Computed values

Within PET-OMat-S (machine-learned potential), orthorhombic WPt2 in Cmcm, No. 63 is found to have a cell volume per atom of 16 Å3/atom.

Within r²SCAN, rhombohedral Ba3W2O9 in R-3c, No. 167 is found to have a cell volume per atom of 15 Å3/atom. In the lab, it shows a volume of 14.77 Å³/atom (diffraction).

Within MACE-MPA-0 (machine-learned potential), monoclinic Mn2Ti3O8 in C2/m, No. 12 (remark: not the ground state) is found to have a cell volume per atom of 12 Å3/atom.

monoclinic Mg3Zn5O8 in Pm, No. 6 was studied in r²SCAN, where its cell volume per atom equals 12 Å3/atom.

Hf2TlC MAX phase was studied in PET-OMAD-S (machine-learned potential), where its cell volume per atom equals 17 Å3/atom.

Within LDA, orthorhombic Li4OBrCl in Cmcm, No. 63 is found to have a cell volume per atom of 13 Å3/atom.

Within PBEsol, tetragonal TaNbTe8 in P422, No. 89 is found to have a cell volume per atom of 28 Å3/atom.

Within PBEsol, orthorhombic Co3PdNi in Cmcm, No. 63 is found to have a cell volume per atom of 11 Å3/atom.

NbVNi6 in P-6m2 was studied in SevenNet-l3i5 (machine-learned potential), where its cell volume per atom equals 12 Å3/atom.

Within HSE06, monoclinic Tl8Ga in C2/m, No. 12 is found to have a cell volume per atom of 29 Å3/atom.

Within HSE06, tetragonal ZnCN2 in I-42d, No. 122 is found to have a cell volume per atom of 13 Å3/atom. Experiment gives it a volume of 13.16 Å³/atom (293 K, diffraction).

MgFe6Ge4 in R-3m was studied in PBEsol, where its cell volume per atom equals 13 Å3/atom.

tetragonal NbRu in P4/mmm, No. 123 was studied in MACE-MPA-0 (machine-learned potential), where its cell volume per atom equals 16 Å3/atom. Experimentally, it has a volume of 15.21 Å³/atom (diffraction).

monoclinic LaZnAl in C2/m, No. 12 was studied in PBEsol, where its cell volume per atom equals 22 Å3/atom.

NbVMoSi in Ama2 was studied in PET-OMat-S (machine-learned potential), where its cell volume per atom equals 15 Å3/atom.

Within r²SCAN, Sc3Sn5 in P-62m is found to have a cell volume per atom of 24 Å3/atom.

Within rVV10, CaHfBr6 in Pmma is found to have a cell volume per atom of 28 Å3/atom.

Within LDA, orthorhombic HMgOF in Pmn21, No. 31 is found to have a cell volume per atom of 8 Å3/atom. As measured, HMgOF (Pnma) has a volume of 9.10 Å³/atom (diffraction).

Within PBEsol, orthorhombic CsPS3 in Immm, No. 71 is found to have a cell volume per atom of 30 Å3/atom.

Within r²SCAN, tetragonal Rb2MgCl2Br2 in I4/mmm, No. 139 is found to have a cell volume per atom of 31 Å3/atom.

Within SCAN, KRbAg2O4 in Amm2 is found to have a cell volume per atom of 20 Å3/atom.

tetragonal Ba2NiPd3P8 in P-4m2, No. 115 was studied in r²SCAN, where its cell volume per atom equals 19 Å3/atom.

Within r²SCAN, orthorhombic BaHSeBr in Cmc21, No. 36 is found to have a cell volume per atom of 31 Å3/atom.

monoclinic FePtCu3 in Cm, No. 8 was studied in MACE-MPA-0 (machine-learned potential), where its cell volume per atom equals 13 Å3/atom.